Simulation summary

Q: What does HSE06+D3 give for monoclinic HgHSO4 (space group P2_1/c)?
A: The calculated band gap is 4.66 eV.

Task: estimate the r²SCAN+rVV10 result for monoclinic Ge2TeSe (space group P2_1/m).
Answer: calculated band gap 0.74 eV

Measurements on TaBiBa2O6 (R-3) find a band gap of 3.2 eV (film, 40 nm, optical absorption).
Task: estimate the DD-r²SCANH with spin-orbit coupling result for rhombohedral double perovskite TaBiBa2O6.
Answer: calculated band gap 3.55 eV

Q: What does r²SCAN give for orthorhombic Ti2LaO5F (space group Pnma)?
A: The calculated band gap is 3.27 eV.

Task: estimate the DD-r²SCANH with spin-orbit coupling result for Cs2Ge2Br3Cl3 (space group P3m1).
Answer: calculated band gap 5.07 eV

Task: estimate the r²SCAN result for tetragonal LuCaSe2 (space group I4_1/amd).
Answer: calculated band gap 0.00 eV

When MoLiCsO4 (F-43m) is measured, the optical gap is 4.2 eV (single crystal, optical absorption edge).
Q: What does r²SCAN+U give for trigonal MoLiCsO4 (space group P3c1)?
A: The calculated band gap is 4.93 eV.

Task: estimate the r²SCAN+rVV10 result for orthorhombic NiK2As2 (space group Cmcm).
Answer: calculated band gap 0.33 eV

Q: What does HSE06 give for parascandolaite (MgKF3)?
A: The calculated band gap is 9.61 eV.

Q: What does HSE06 give for trigonal ZnSrAsH (space group P3m1)?
A: The calculated band gap is 2.03 eV.

Q: What does HSE06 give for orthorhombic PdAg2O2 (space group Immm)?
A: The calculated band gap is 0.99 eV.

Q: What does HSE06+D3 give for trigonal ZrIn2S4Cl2 (space group P-3m1)?
A: The calculated band gap is 2.20 eV.

In experiments on InAgTe2 (I-42d), the band gap is 1.0 eV (approximate).
Q: What does HSE06 give for tetragonal InAgTe2 (space group I-42d)?
A: The calculated band gap is 0.99 eV.

Task: estimate the HSE06 result for orthorhombic Au2Li3I5 (space group C222).
Answer: calculated band gap 2.92 eV

Q: What does HSE06 give for CsSbS2 (space group C2/c)?
A: The calculated band gap is 2.55 eV.

Task: estimate the HSE06 result for trigonal AcBa2N2Cl (space group P-3m1).
Answer: calculated band gap 1.40 eV

Q: What does HSE06 give for monoclinic Ti2O3F2 (space group Cm)?
A: The calculated band gap is 3.13 eV.

Task: estimate the G0W0 with spin-orbit coupling result for monoclinic BiAsO3 (space group Cc).
Answer: calculated band gap 4.18 eV

Q: What does r²SCAN give for rocksalt LuS?
A: The calculated band gap is 0.00 eV.

Q: What does HSE06 give for monoclinic Sr3As10P4 (space group P2_1/c)?
A: The calculated band gap is 1.91 eV.

Task: estimate the HSE06 result for K2MgCl4 (space group I4/mmm).
Answer: calculated band gap 6.33 eV

Q: What does HSE06 give for hexagonal BaLiP (space group P-6m2)?
A: The calculated band gap is 1.36 eV.

Task: estimate the HSE06 result for monoclinic Sn2PtPdSe2 (space group P2_1).
Answer: calculated band gap 0.34 eV

Task: estimate the PBEsol result for orthorhombic PdOsAs4 (space group Fdd2).
Answer: calculated band gap 0.36 eV